Q: What does PBEsol give for a neutral vacancy on the P sublattice in ordered Al₀.₇₅In₀.₂₅P (space group No. 215) (32-atom cell)?
A: The largest spin moment on one atom is 0.052 μB.

Q: What does MS2 give for LaScSb₂O₆ (space group No. 160) (remark: doubtful: it includes the strain energy of another functional's geometry)?
A: The formation energy is -2.37 eV per atom.

Task: estimate the PBEsol result for the (100) surface of scrutinyite (PbO₂) (7.6 Å film).
Answer: electron affinity 7.28 eV

Task: estimate the PBEsol result for a Zr₃Al(111) slab (space group No. 221) (5.0 Å film).
Answer: work function 4.04 eV

Task: estimate the PBEsol result for an ordered PtSn₀.₅Si₀.₅(100) slab (space group No. 31) (7.2 Å film) (remark: doubtful).
Answer: density of states within about 0.2 eV of the Fermi level 0.367 states/eV per atom

Q: What does vdW-DF-cx give for ZrTi₂N₃ (space group No. 12)?
A: The density of states within about 0.4 eV of the Fermi level is 0.424 states/eV per atom.

Task: estimate the rev-vdW-DF2 result for a sheet of TaS2 (space group R-3m) (1 layer).
Answer: work function 5.24 eV
When TaS2 (P63/mmc) is measured, the work function is 5.6 eV.

Q: What does HSE06@PBE give for a 2D form of Zn₃PbSi₂Cl₁₈?
A: The calculated band gap is 2.70 eV.

Task: estimate the PET-OMAD-S (machine-learned potential) result for Zr₃Si₃N₈ (space group No. 146).
Answer: volume 11.6 Å³ per atom

Q: What does MACE-MPA-0 (machine-learned potential) give for YMn6Si4Ge2 (space group P6/mmm)?
A: The formation energy is -0.40 eV per atom.

Q: What does PBEsol give for a Sr₂CuO₃(001) slab (space group No. 71) (12.5 Å film) (remark: doubtful)?
A: The density of states within about 0.2 eV of the Fermi level is 0.113 states/eV per atom.

Task: estimate the PBEsol result for a 9R Li(112̄0) slab (4.6 Å film).
Answer: surface energy 0.50 J/m²

Task: estimate the PET-MAD-S 1.6 (machine-learned potential) result for the (010) surface of SiGe (space group Ama2) (11.1 Å film, hydrogen-capped).
Answer: surface energy relative to the bulk and H2 molecules 0.645 J/m²

Task: estimate the PBE+D3(BJ) result for ordered In₀.₂₅Ga₀.₇₅S (space group No. 156).
Answer: lattice constant a 3.666 Å and lattice constant c 15.67 Å

Q: What does PBEsol give for an ordered Ba₀.₅Ca₀.₅(110) slab (space group No. 221) (13.1 Å film)?
A: The surface energy is 0.41 J/m².

Q: What does PBE give for an orthorhombic PtGe(010) slab (3.7 Å film)?
A: The surface energy is 0.68 J/m².